Calculated properties

* InSb3Se3Te3, sheet: HSE06@PBE (remark: doubtful) ionization potential 5.48 eV
* silica (No. 152), +2.4% biaxial strain in the (0001) plane: LDA a 4.994 Å, lattice parameter c 5.359 Å, D<sub>calc</sub> 2.585 g/cm^3, average nearest-neighbor distance 1.614 Å, minimum first-shell distance around Si 1.614 Å, largest Si–ligand distance in the first coordination shell 1.618 Å [measured: unstrained SiO2 (alpha quartz, P3121): a = 4.913, c = 5.405 Å (298 K, X-ray powder diffraction); unstrained SiO2 (β-quartz (low-temperature form, trigonal), P3121): density 2.65 g/cm³ (293 K)]
* RuMoSi<sub>4</sub> (No. 67), on the lattice of NbMoSi4: PBE average nearest-neighbor distance 2.552 Å, avg. NN distance at the Ru site (10 neighbors) 2.668 Å
* Hf<sub>2</sub>ZrGe<sub>2</sub>O<sub>10</sub> (No. 160): PET-OMat-S (machine-learned potential) average volume per atom 10.4 Å3/atom
* Ba2CoO3 (C2/c): PBE+U a 5.862 Å, lattice parameter b 11.53 Å, lattice parameter c 12.60 Å, lattice angle β of the conventional cell 93.40 deg
* YCoGe<sub>2</sub>O<sub>7</sub> (No. 67): PBE+U largest on-site spin moment 1.960 Bohr magnetons
* ordered Pb<sub>2</sub>SnS<sub>2</sub>Te<sub>0.5</sub>Se<sub>0.5</sub> (No. 38): PBE a 6.038 Å, lattice parameter b 6.043 Å, lattice parameter c 19.48 Å, D<sub>calc</sub> 6.548 g/cm^3, average nearest-neighbor distance 2.830 Å, minimum first-shell distance around Se 3.025 Å
* Ni<sub>4</sub>Cd<sub>3</sub>Ge<sub>3</sub> (No. 10), at 20 GPa: PET-OMat-S (machine-learned potential) average volume per atom 14.0 Å3/atom
* Ti2GeO (Cmmm), on the lattice of Ti2SnO: TPSS electronic density of states near the Fermi level (within about 0.2 eV) 0.381 states/eV per atom, average v<sub>F</sub> 3.555 10⁵ m/s
* W<sub>3</sub>Cu (No. 10): SCAN (remark: doubtful: it includes the strain energy of another functional's geometry) ΔH<sub>f</sub> 0.33 eV per atom
* In6AlGaS8 (Amm2), +1.2% biaxial strain in the (010) plane: PBE strain energy 1.141 meV/atom, average in-plane stress (σ<sub>xx</sub> + σ<sub>yy</sub>)/2 (tensile > 0) 0.575 GPa
* Sr2HfNbO6 (P4/mmm): PBEsol electronic density of states near the Fermi level (within about 0.2 eV) 0.215 states/eV per atom, Voigt–Reuss–Hill shear modulus 89.38 GPa, Young's modulus E in the Hill approximation 229.9 GPa, elastic constant C<sub>11</sub> 369.0 GPa, elastic constant C<sub>12</sub> 81.37 GPa, elastic constant C<sub>13</sub> 89.02 GPa
* MgCd<sub>2</sub>Zn<sub>3</sub>O<sub>6</sub> (No. 21), -1% biaxial strain in the (010) plane: PBE conduction-band effective mass 0.12 mₑ
* aluminum arsenide, +1.5% uniaxial strain along [001]: PBE static k value 11.7 [measured: unstrained AlAs (zincblende, F-43m): static permittivity 10.1 (300 K)]
* SnZnSe<sub>2</sub>, nanosheet: PBE (remark: doubtful) E<sub>vac</sub> − E<sub>CBM</sub> 4.76 eV
* sodium niobate (No. 127), at 8 GPa: PBEsol calculated direct band gap 2.018 eV [measured: NaNbO3 (Pbcm) at ambient pressure: smallest direct gap 4.45 eV (295 K, spectroscopic ellipsometry)]
* InAlO<sub>3</sub> (No. 161), +1.5% uniaxial strain along [1-100], other dimensions held: PET-OMAD-S (machine-learned potential) strain energy 2.526 meV/atom, applied uniaxial stress (σ > 0 for tension) 5.189 GPa
* ordered In<sub>0.5</sub>Ga<sub>0.5</sub>N (No. 156), +2.4% shear strain between [0001] and [1-100]: LDA direction-averaged hole mass m<sub>h</sub> (harmonic mean) 0.196 mₑ, strain energy 1.484 meV/atom, shear stress τ 1.498 GPa
* MgCuO2 (Amm2): PBE ΔH<sub>f</sub> -1.60 eV per atom
* PbSi<sub>6</sub>C<sub>5</sub>Ge<sub>2</sub> (No. 160): PBEsol D<sub>calc</sub> 4.819 g/cm^3, average nearest-neighbor distance 2.026 Å, a 3.216 Å, lattice parameter c 67.06 Å, avg. NN distance at the Pb site (4 neighbors) 2.171 Å
* PdPt<sub>3</sub>Ni<sub>4</sub>Si<sub>8</sub> (No. 6): LDA electronic density of states near the Fermi level (within about 0.4 eV) 0.282 states/eV per atom
* boron phosphide (No. 187): r2SCAN+rVV10 average volume per atom 16.4 Å3/atom [measured: BP (F-43m): volume 11.68 Å³/atom (diffraction)]
* Cd3HgTe4 (Pm), -3% uniaxial strain along [010]: HSE06@PBE calculated direct band gap 0.806 eV [measured: Cd0.75Hg0.25Te (alloy, F-43m): optical gap 1.15 eV (film, electrodeposited as x = 0.72, annealed at 300 C with Hg loss, optical absorption)]
* ordered Hf<sub>0.5</sub>Ti<sub>0.5</sub>N (No. 123), +1.5% shear strain between [110] and [001]: PBEsol electronic density of states near the Fermi level (within about 0.4 eV) 0.375 states/eV per atom
* ordered Cd<sub>0.4</sub>Mg<sub>0.6</sub>S<sub>0.8</sub>Te<sub>0.2</sub> (No. 160): PET-OMat-S (machine-learned potential) ΔH<sub>f</sub> -1.01 eV per atom
* AgCoPdSn (No. 6): PET-OMat-S (machine-learned potential) ΔH<sub>f</sub> -0.02 eV per atom
* NiAs-type PtSb (No. 194): WC electronic density of states near the Fermi level (within about 0.2 eV) 0.488 states/eV per atom, average v<sub>F</sub> 7.446 10⁵ m/s
* YGe2InTe5 (P3m1): LAK (remark: doubtful: the gap is so narrow that the bands may be inverted) conduction-band effective mass 0.47 mₑ
* ordered WS<sub>1.5</sub>Se<sub>0.5</sub> (No. 6): vdW-DF2 ΔH<sub>f</sub> -0.87 eV per atom
* WReS<sub>3</sub>Se (No. 156): PBE (remark: doubtful: it includes the strain energy of another functional's geometry) ΔH<sub>f</sub> -0.48 eV per atom
* InGaPAs (Pmm2), -0.75% biaxial strain in the (001) plane: PBE average volume per atom 24.8 Å3/atom
* ordered Hf<sub>0.25</sub>Zr<sub>0.5</sub>Ti<sub>0.25</sub>O<sub>2</sub> (No. 21), +1.6% uniaxial strain along [001]: PBEsol strain energy 1.380 meV/atom, applied uniaxial stress (σ > 0 for tension) 2.035 GPa